{"compound": "spinel ZnNi2O4", "method": "GGA-PBEsol", "volume [Å³/atom]": 10}
{"compound": "titanium aluminide", "space_group": "Pm-3m, no. 221", "system": "on the lattice of ScAl", "method": "GGA-PBE", "density of states within about 0.2 eV of the Fermi level [states/eV per atom]": 1.443, "mean Fermi velocity [10⁵ m/s]": 2.436}
{"compound": "Co4FePt3", "space_group": "I4/mmm", "system": "+2% biaxial strain in the (001) plane", "method": "EAM (force field)", "volume [Å³/atom]": 12}
{"compound": "scheelite-type barium tungstate", "method": "r²SCAN", "formation energy [eV/atom]": -2.9, "expt.": "formation enthalpy = -407.7 kcal/mol (298 K)"}
{"compound": "TaNbP2", "space_group": "Imm2, no. 44", "method": "GGA-PBE", "lattice constant a [Å]": 3.336, "lattice constant b [Å]": 3.340, "lattice constant c [Å]": 34.33, "density [g/cm³]": 8.748, "mean distance to the nearest neighbour [Å]": 2.538, "shortest distance from Ta to its first shell of neighbours [Å]": 2.536}
{"compound": "LuAP", "space_group": "Cm, no. 8", "method": "r2SCAN+rVV10", "remark": "doubtful: it includes the strain energy of another functional's geometry", "formation energy [eV/atom]": -3.6}
{"compound": "Mg3PAs", "space_group": "Cmme", "method": "GGA-PBEsol", "hole mass (harmonic mean over directions) [m_e]": 0.466}
{"compound": "CrNbSe4", "system": "2D sheet, +1.2% biaxial strain in its plane", "method": "GGA-PBEsol", "mean distance to the nearest neighbour [Å]": 2.494, "height between the outermost atoms [Å]": 3.225, "shortest distance from Cr to its first shell of neighbours [Å]": 2.477, "longest distance from Cr to its first shell of neighbours [Å]": 2.490}
{"compound": "GeSi3O8", "space_group": "C2/m, no. 12", "system": "+2% biaxial strain in the (100) plane", "method": "GGA-PBEsol", "calculated smallest direct gap [eV]": 3.478}
{"compound": "Al3In2GaSe6Te3", "system": "2D sheet", "method": "HSE", "calculated band gap [eV]": 1.3}
{"compound": "Pb2TeS", "space_group": "R-3m", "system": "-1.5% biaxial strain in the (0001) plane", "method": "PBE0", "calculated band gap [eV]": 1.4}
{"compound": "lithium chloride", "space_group": "Fm-3m, no. 225", "system": "at 3 GPa", "method": "HSE06@PBE", "calculated band gap [eV]": 8.2, "expt.": "LiCl (Fm-3m) at ambient pressure: band gap = 9.4 eV"}
{"compound": "In3GaAl2N6", "space_group": "P3m1, no. 156", "method": "GGA-PBEsol", "volume [Å³/atom]": 13}
{"compound": "MnBi2Se4", "space_group": "C2/m, no. 12", "system": "-0.5% biaxial strain in the (001) plane", "method": "r²SCAN", "magnetic moment [μB/atom]": 0.7}
{"compound": "CoFe", "space_group": "R-3m, no. 166", "system": "+1.5% uniaxial strain along [0001], other dimensions held", "method": "MEAM (force field)", "energy relative to the unstrained cell [meV/atom]": 10.48, "uniaxial stress, positive in tension [GPa]": 12.54}
{"compound": "HfNbO4", "space_group": "Pc", "method": "GGA-PBE", "formation energy [eV/atom]": -2.9}
{"compound": "CsK3", "space_group": "Fm-3m", "method": "DFT-LDA", "density of states within about 0.2 eV of the Fermi level [states/eV per atom]": 0.927}
{"compound": "CuCoNi2", "space_group": "R-3m, no. 166", "method": "PET-OMat-S (machine-learned potential)", "elastic constant C44 [GPa]": 67.19, "Poisson's ratio (Hill average)": 0.304, "longitudinal speed of sound in a polycrystal [km/s]": 5.663, "transverse speed of sound in a polycrystal [km/s]": 3.004, "elastic Debye temperature [K]": 449.2}
{"compound": "Zn2SeS", "space_group": "P3m1, no. 156", "system": "+1% uniaxial strain along [11-20]", "method": "r2SCAN+D3(BJ)-ATM", "remark": "without LO-TO splitting", "highest zone-center phonon [cm-1]": 337}
{"compound": "VTiTaC3", "space_group": "I4mm, no. 107", "system": "-0.8% biaxial strain in the (001) plane", "method": "PET-OMat-S (machine-learned potential)", "energy relative to the unstrained cell [meV/atom]": 2.748, "mean in-plane stress, positive in tension [GPa]": -5.476}
{"compound": "LaYGa2O6", "space_group": "P-3m1", "method": "SevenNet-0 (machine-learned potential)", "formation energy [eV/atom]": -2.7}
{"compound": "NiAs2", "space_group": "C2/c", "method": "DFT-LDA", "bulk modulus [GPa]": 99}
{"compound": "TaSiC2", "space_group": "P3m1, no. 156", "method": "r²SCAN", "formation energy [eV/atom]": -0.1}
{"compound": "NbMo2", "space_group": "P-3m1, no. 164", "system": "+3.6% biaxial strain in the (0001) plane", "method": "WC", "calculated band gap [eV]": 0.0}
{"compound": "MoCrC2", "space_group": "P6_3/mmc, no. 194", "system": "-2% biaxial strain in the (0001) plane", "method": "GGA-PBEsol", "lattice constant a [Å]": 2.738, "lattice constant c [Å]": 10.98, "density [g/cm³]": 8.012, "mean distance to the nearest neighbour [Å]": 2.057, "shortest distance from Cr to its first shell of neighbours [Å]": 2.018, "longest distance from Cr to its first shell of neighbours [Å]": 2.018}
{"compound": "PdPtNi2", "space_group": "P2/m", "method": "EAM (force field)", "lowest optical phonon at the zone centre (negative if imaginary) [cm⁻¹]": 72.73}
{"compound": "SnSiO4", "space_group": "Cmmm, no. 65", "method": "HSE06@PBE", "calculated smallest direct gap [eV]": 3.692}
{"compound": "InGaAlP3", "space_group": "Pmm2, no. 25", "method": "HSE", "calculated band gap [eV]": 2.1}
{"compound": "Fe4SnGe7", "space_group": "Amm2, no. 38", "system": "+2% biaxial strain in the (100) plane", "method": "GGA-PBEsol", "density of states within about 0.4 eV of the Fermi level [states/eV per atom]": 0.535, "spin polarisation near the Fermi level [%]": -23.46, "largest spin moment on one atom [μB]": 1.336, "energy relative to the unstrained cell [meV/atom]": 9.654, "mean in-plane stress, positive in tension [GPa]": 5.415}
{"compound": "Pb2ZrSnO6", "space_group": "P4/mmm, no. 123", "method": "GGA-PBE", "hole mass (harmonic mean over directions) [m_e]": 0.480}
{"compound": "B4 magnesium oxide", "system": "+3% biaxial strain in the (11-20) plane", "method": "GGA-PBEsol", "volume [Å³/atom]": 12, "expt.": "unstrained MgO (Fm-3m): volume = 9.34 Å³/atom (296 K, diffraction)"}
{"compound": "LiMnF3", "space_group": "P2_13, no. 198", "method": "MACE-MPA-0 (machine-learned potential)", "remark": "not the ground state", "volume [Å³/atom]": 12}